Simulation summary

Compound & Space group & System & Functional & Remark & Result & observed \\
\hline
Co3Fe2Sb3Ta & Imm2 & - & DFT-r2SCAN & - & density 9.23 g/cm³; energy above competing phases 123 meV/atom; cohesive energy 4.42 eV/atom; states at Fermi level 0.21 per eV per atom & - \\
AlGe2NaP4 & Pc & - & DFT-r2SCAN & - & bulk modulus 68 GPa & - \\
AuCrS2 & R-3m & - & r2SCAN+rVV10 & - & volume 18.9 Å³ per atom & AuCrS2 (R3m): volume = 18.78 Å³/atom (diffraction) \\
Ga2S3SeSr & Fddd & - & the study of doping limits (r2SCAN, against HSE06's band edges) & - & p-type doping limit above the valence-band top 0.05 eV; n-type doping limit below the conduction-band bottom 0.65 eV & - \\
Fe6Ge4Li3 & Immm & - & DFT-r2SCAN & - & magnetic moment 0.00 μB per atom & - \\
Ga2La3Se7 & P21 & - & DFT-HSE06 & - & calculated band gap 2.17 eV & - \\
Ac2C2N & P4/nmm & - & r2SCAN+rVV10 & - & magnetic moment 0.00 μB per atom & - \\
MoN8Ti7 & Cmmm & (001) face & RPBE & - & adsorption energy of OH by RPBE -0.67 eV & - \\
BiLi7S2 & P41212 & (102) face & r2SCAN+rVV10 & - & surface energy 0.63 J/m² & - \\
NiO8OsSr4 & Cmmm & (010) face & RPBE & - & adsorption energy of OH by RPBE 0.43 eV & - \\
C4Hg2Ta3Ti2 & P-3m1 & - & DFT-r2SCAN & - & formation energy -0.67 eV per atom & - \\
Al2Pd & Fm-3m & (111) face & DFT-r2SCAN & - & work function 4.13 eV & - \\
Cu19O20 & P-1 & - & r2SCAN+U+rVV10 & - & largest atomic moment 0.64 μB; magnetisation 0.00 T; size of the spin polarisation at Fermi level 0.00 %; lead of parallel spins over the best other order -35 meV per magnetic atom & - \\
KMnO9P3 & P-6c2 & - & r2SCAN+U & - & shear modulus 28 GPa; Young's modulus 73 GPa & - \\
ScPt2 & I41/amd & (114) surface & DFT-r2SCAN & - & work function 4.25 eV & - \\
O9Rb2Si4 & P63/m & - & G0W0 with the Bethe-Salpeter equation (from r2SCAN) & estimated for the indirect exciton, with the direct one at 7.85 eV & calculated optical gap by G0W0 and the Bethe-Salpeter equation 7.47 eV & - \\